Simulation summary

At the rVV10 level, alpha-tin(II) selenide shows a lowest optical phonon at the zone centre (negative if imaginary) of 23.85 cm⁻¹.

At the PBEsol level, CaSnP2O8 [C2/m] shows a bulk modulus of 73 GPa.

According to r²SCAN, Mo4CrNb3 [P4/mmm] (constrained to the Nb3TiMo4 lattice) has a mean distance to the nearest neighbour of 2.755 Å and a mean distance from the Cr site to its 8 nearest neighbours of 2.700 Å.

At the r²SCAN+SOC level, Al5Ga2P4As3 [R3m] shows a calculated smallest direct gap of 1.726 eV.

At the PBEsol level, ZrTl2Br5I [I4mm] shows a mean electron mass of 1.13 m_e.

According to LDA, In2Al4N3P3 [P3m1] has a volume of 16.5 Å³/atom.

According to GLLB-SC, orthorhombic tridymite (SiO2) [C2221] (+2% biaxial strain in the (100) plane) has a calculated smallest direct gap of 10.04 eV. When unstrained SiO2 (P42/mnm) is measured, the optical gap is 8.75 eV (single crystal, 290 K, optical absorption threshold).

According to PET-MAD-S 1.6 (machine-learned potential), Au2Nb [Immm] has a volume of 17.2 Å³/atom. Measurements on Au2Nb (P6/mmm) find a volume of 16.69 Å³/atom (diffraction).

According to r²SCAN, Ga3Al2P2Sb3 [R3m] (+1% biaxial strain in the (0001) plane, other dimensions held) (remark: without LO-TO splitting) has a top optical phonon of 380 cm-1.

According to LDA, Li2Sr2SiGe [P4mm] (remark: without LO-TO splitting) has a top optical phonon of 396 cm-1.

According to PBEsol, SnCdF6 [P312] has an energy of formation of -2.38 eV/atom.

At the HSE06 level, SnGe8Si3 [P3m1] shows a calculated band gap of 0.18 eV.